Sr5NbN5 (Pbcm): theory against experiment

Volume. Calculations give 19.33 Å³/atom with hybrid DFT (HSE06) and 19.14 Å³/atom with DFT (r2SCAN). Experiment gives 19.22 Å³/atom (diffraction).